When Hf (P63/mmc) is measured, the volume is 22.35 Å³/atom (diffraction). DFT (PBE) gives hcp hafnium metal in P6_3/mmc a mean atomic volume of 23 Å³ per atom.